Simulation summary

molybdenum ditelluride, nanosheet, under an in-plane biaxial strain of +1% / DFT (PBE) / hole effective mass (harmonic mean over directions): 0.634 m_e / strain energy E<sub>s</sub>: 2.129 meV atom⁻¹ / average in-plane stress σ<sub>2D</sub> (+ tensile, − compressive): 0.976 N/m
SnVSe<sub>4</sub>, nanosheet / vdW-DF-cx (remark: doubtful) / spin polarisation of the electronic states near the Fermi level: 58.88 % / maximum site-projected spin moment: 1.033 μB
Cu2PbO2 in C2/c, +6.75% shear strain between [100] and [010] / DFT (PBE) / strain energy E<sub>s</sub>: 3.332 meV atom⁻¹ / τ: 1.032 GPa
ordered W<sub>0.5</sub>Mo<sub>0.5</sub>Te<sub>2</sub>, nanosheet / PBE0@PBE / calculated band-gap energy: 2.25 eV
Al<sub>2</sub>NP in R3m, #160 / DFT-LDA (remark: without LO-TO splitting) / highest Γ-point phonon frequency: 651 cm⁻¹
Li in Im-3m / PW91 / volume per atom: 19.9 Å³ per atom; vs experimental value: volume 21.63 Å³/atom (293 K, diffraction)
Sr2HfSnO6 in Fm-3m, at 3 GPa / MACE-MPA-0 (machine-learned potential) / volume per atom: 13.7 Å³ per atom
cinnabar-type CdTe in P3121, -0.75% biaxial strain in the (0001) plane / PBE+D3(BJ) / calculated band-gap energy: 0.53 eV; vs experimental value: unstrained CdTe (F-43m): band gap 1.5 eV (single crystal, 300 K, photoacoustic absorption edge)
NiAs-type vanadium monosulfide / DFT (PBEsol) / volume per atom: 12.8 Å³ per atom; vs experimental value: volume 14.21 Å³/atom (diffraction)
MgRh6P4 in P-6m2 / DFT (PBEsol) / volume per atom: 13.5 Å³ per atom; vs experimental value: volume 13.69 Å³/atom (diffraction)
2H-copper gallium oxide, (0001) biaxial strain, ε = +3% / DFT (PBEsol) / calculated E<sub>g</sub> (direct): 1.490 eV; vs experimental value: unstrained CuGaO2 (Pna21): band gap 1.47 eV (powder, diffuse reflectance absorption edge)
NbTiN<sub>2</sub> in P4/mmm, #123, [001] axis strained uniaxially by -0.8% / DFT (PBEsol) / volume per atom: 9.9 Å³ per atom